DFT results

ReMoB2 (space group Amm2)
functional: PET-OMat-S (machine-learned potential)
formation energy: -0.3 eV per atom

MgHg3ZnTe5 (space group R3m)
functional: MS0
remark: doubtful: it includes the strain energy of another functional's geometry
formation energy: -0.4 eV per atom

Fr2Ga2Sb2O (space group C2/m)
functional: PBEsol
formation energy: -0.7 eV per atom

tetragonal Au<sub>2</sub>AgSn intermetallic (space group I-4m2, #119)
functional: MACE-MPA-0 (machine-learned potential)
formation energy: -0.1 eV per atom

orthorhombic Pt<sub>3</sub>Pd<sub>3</sub>Ag<sub>3</sub>In<sub>2</sub>Ga (space group Cmm2, #35)
functional: LDA
remark: doubtful: it includes the strain energy of another functional's geometry
formation energy: -0.3 eV per atom

Y3ZnAl3Si2 (space group P-62m)
functional: MS-PBEl
formation energy: -0.6 eV per atom

tetragonal HfZn intermetallic (space group P4/nmm, #129)
functional: LDA
remark: doubtful: it includes the strain energy of another functional's geometry
formation energy: -0.1 eV per atom

BAl4PSb4 (space group R3m)
functional: HSE06
formation energy: -0.1 eV per atom

TaSi (space group I41md)
functional: PBEsol
formation energy: -0.2 eV per atom

monoclinic LuMoO<sub>4</sub>I (space group C2/m, #12)
functional: r²SCAN
formation energy: -2.5 eV per atom

hexagonal YPdAl (space group P-62m, #189)
functional: PET-OMAD-S (machine-learned potential)
formation energy: -0.9 eV per atom

rhombohedral HfZrCr<sub>3</sub>Mo intermetallic (space group R3m, #160)
functional: r²SCAN
formation energy: 0.1 eV per atom

RbCuO2 (space group Cmcm)
functional: HSE06
formation energy: -0.9 eV per atom

Ba2MgCl6 (space group P-62m)
functional: r²SCAN
formation energy: -2.5 eV per atom

CdAsP (space group I212121)
functional: SCAN
remark: doubtful: it includes the strain energy of another functional's geometry
formation energy: -0.1 eV per atom

tetragonal VPd<sub>2</sub>Ni intermetallic (space group P4/mmm, #123)
functional: PBEsol
formation energy: -0.1 eV per atom

orthorhombic beryllium mercury zinc selenide (BeHgZnSe<sub>3</sub>) (space group Imm2, #44)
functional: PET-OMAD-S (machine-learned potential)
formation energy: -0.5 eV per atom

orthorhombic Mg<sub>2</sub>ZnCdHf<sub>2</sub>O<sub>8</sub> (space group Imm2, #44)
functional: r²SCAN
formation energy: -2.8 eV per atom

tetragonal beryllium cadmium mercury sulfide (Be<sub>2</sub>CdHgS<sub>4</sub>) (space group I-4, #82)
functional: PET-OMat-S+D3(BJ) (machine-learned potential)
formation energy: -0.8 eV per atom

rhombohedral ruthenium silver bismuth oxide (RuAgBi<sub>2</sub>O<sub>6</sub>) (space group R3, #146)
functional: HSE06
remark: doubtful
formation energy: -0.8 eV per atom

tetragonal Ag<sub>2</sub>Cu intermetallic (space group I4/mcm, #140)
functional: SCAN
remark: doubtful: it includes the strain energy of another functional's geometry
formation energy: 0.1 eV per atom

rhombohedral yttrium gold telluride (YAuTe<sub>2</sub>) (space group R-3m, #166)
functional: r²SCAN
formation energy: -1.0 eV per atom

hexagonal magnesium silicide (Mg<sub>2</sub>Si) (space group P-62m, #189)
functional: TPSS
remark: doubtful: it includes the strain energy of another functional's geometry
formation energy: -0.1 eV per atom
experimental value: Mg2Si (Fm-3m): formation enthalpy -67 kJ/mol

Pb4ZnTeSe4 (space group I4/m)
functional: r²SCAN
formation energy: -0.6 eV per atom